First-principles data

With CHGNet 0.3.0 (machine-learned potential), we obtain for MoReN$_2$O$_2$ (Pc, No. 7) (P = 6 GPa) a volume of 10.4 Å³/atom.
Calculations on KLaNBr (R3m) (+0.8% biaxial strain in the (11-20) plane) with AM05 yield a volume of 25.6 Å³/atom.
Calculations on Ag3AsS3 (R3c) (+1.5% uniaxial strain along [0001]) with LDA yield a calculated band gap of 0.73 eV. Measurements on unstrained Ag3AsS3 (R3c) find an optical gap of 2.01 eV (with the transitions taken as indirect, at an unstated temperature, from a Tauc plot).
With MACE-MPA-0 (machine-learned potential), we obtain for Cd2As2O7 (Fd-3m) a formation energy of -1.29 eV/atom.